Computed values

optB88-vdW run on MgCaTe2 (space group P4/mmm) finished: volume per atom = 30 Å³/atom
DFT-PBEsol run on Al3GaC2O2 (space group Fmm2), +1.6% uniaxial strain along [010] (remark: without LO-TO splitting) finished: ω_max(Γ) = 802 cm⁻¹
DFT-PBEsol run on Sr3PbSe4 (space group P4/mmm) finished: computed minimum vertical band gap = 1.191 eV
DFT (r2SCAN) run on Fr2Cs2CuBr3 (space group Cmmm) (remark: doubtful) finished: direction-averaged hole mass m_h (harmonic mean) = 2.026 m_0
HISS run on AlGaAsSb (space group P3m1) finished: electron effective mass m* = 0.12 m_0
MACE-MPA-0 (machine-learned potential) run on AuPtSr4 (space group P4/mmm) finished: volume per atom = 36 Å³/atom
hybrid DFT (HSE06) run on ordered Ge0.3Si0.7 (space group R3m) finished: enthalpy of formation = 0.0 eV/atom
DFT (r2SCAN) run on Sn2Ru2LaCa (space group P4mm), (001) biaxial strain, ε = +4.5% (remark: without LO-TO splitting) finished: ω_max(Γ) = 195 cm⁻¹
DFT-PBEsol run on YZn3Ga4 (space group P4/mmm) finished: compression modulus = 80 GPa
HSE06+D3(BJ) run on ordered Sn0.5Ge0.5Se2 (space group C2/m), (100) biaxial strain, ε = -1.5% finished: computed minimum vertical band gap = 0.966 eV
TASK run on AlB3Sb3As (space group Pm) finished: D(E) averaged from about 0.4 eV below to about 0.4 eV above E_F = 0.047 states/eV per atom
DFT (r2SCAN) run on BiLuSrBaO6 (space group F-43m) finished: volume per atom = 15 Å³/atom
DFT (LDA) run on rock-salt zirconium mononitride (space group Fm-3m), (111) biaxial strain, ε = -1.5% finished: volume per atom = 11 Å³/atom [measured: unstrained ZrN (Fm-3m): volume = 11.99 Å³/atom (diffraction)]
HISS run on In3Co2 (space group P-3m1) finished: computed VBM–CBM gap = 0.0 eV
PET-MAD-S 1.6 (machine-learned potential) run on AlIn2NSb2 (space group P3m1) finished: min. optical phonon freq. at Γ (imag. as negative) = 31.82 cm⁻¹
EAM (force field) run on Al3CoTa2 (space group R-3m), -0.5% axial strain in the [11-20] direction (remark: doubtful: it relaxed to a cell whose proportions differ from the given one's by over 8%) finished: volume per atom = 16 Å³/atom
DFT-PBEsol run on AlGaCu2SeS3 (space group P1) finished: direction-averaged hole mass m_h (harmonic mean) = 0.406 m_0, Voigt–Reuss–Hill shear modulus = 35.23 GPa, VRH-averaged elastic modulus E = 92.82 GPa, Hill-averaged Poisson ratio = 0.318, longitudinal sound velocity v_l (polycrystalline) = 5.484 km s⁻¹
DFT (r2SCAN) run on CdZrO3 (space group Pnma) finished: volume per atom = 13 Å³/atom
optB88-vdW run on magnesium metasilicate (space group C2/m), (001) biaxial strain, ε = +0.8% finished: volume per atom = 10 Å³/atom [measured: unstrained MgSiO3 (Pbca): volume = 10.39 Å³/atom (diffraction)]
optB88-vdW run on In3BN2SbP (space group Cm) (remark: doubtful: it includes the strain energy of another functional's geometry) finished: enthalpy of formation = 0.1 eV/atom
HISS+SOC run on Ag2SrGeS4 (space group I222), cell parameters taken from BaAg2GeS4 (remark: doubtful) finished: computed minimum vertical band gap = 2.715 eV
DFT-PBEsol run on AuRb4I3 (space group Cmmm), at p = 4 GPa finished: orientationally averaged electronic relative permittivity ε_r,∞ = 3.541, polarization-averaged long-wavelength refractive index = 1.882
DFT-PBEsol run on ReRbCl6 (space group R-3) finished: volume per atom = 26 Å³/atom
PET-MAD-S 1.6 (machine-learned potential) run on In3AuBa (space group I4mm) finished: min. optical phonon freq. at Γ (imag. as negative) = 48.46 cm⁻¹
DFT (r2SCAN) run on rhombohedral BaTiO3 (space group R3m), +0.8% biaxial strain in the (0001) plane finished: strain perpendicular to the (0001) plane = -0.196 %
DFT-PBEsol run on lithium platinate (space group C2/m) finished: Θ_D (elastic) = 408.7 K
MS-B86bl run on C11b PdTi2, -4.5% biaxial strain in (100), no Poisson relaxation finished: D(E) averaged from about 0.2 eV below to about 0.2 eV above E_F = 0.582 states/eV per atom, Fermi-surface average of v_F = 4.400 10⁵ m/s, E_strained − E_unstrained = 78.63 meV atom⁻¹, average of the two in-plane principal stresses (tension taken as positive) = -18.37 GPa
DFT (r2SCAN) run on Ag2CdPbS2Se2 (space group Fmm2), +3.6% shear strain between [100] and [010] finished: average distance from each atom to its closest neighbor = 2.562 Å, smallest first-neighbour distance of lead = 2.572 Å, longest Pb–X distance (X = first-shell neighbor) = 2.661 Å
hybrid DFT (HSE06) run on AgLi2PS4 (space group I-42m), +2.25% shear strain between [100] and [001] finished: min. optical phonon freq. at Γ (imag. as negative) = 53.98 cm⁻¹
hybrid DFT (HSE06) run on Nb2Co3O8 (space group P-1) finished: computed VBM–CBM gap = 3.6 eV
r2SCAN+D3(BJ) run on TaZrSeTe3 (space group P3m1) finished: volume per atom = 28 Å³/atom
DFT-PBEsol run on SnHg2GeP4 (space group I-4) finished: enthalpy of formation = 0.0 eV/atom